Computed values

In experiments on UPb3 (Pm-3m), the ordered moment is 1.7 μB (for U, roughly). We ran HISS on L12 UPb3 (remark: not the ground state) and found that its D(E) averaged from about 0.2 eV below to about 0.2 eV above EF is 0.463 states/eV per atom, its spin polarization near the Fermi level is 0.42 % and its maximum local spin moment is 2.787 μ_B.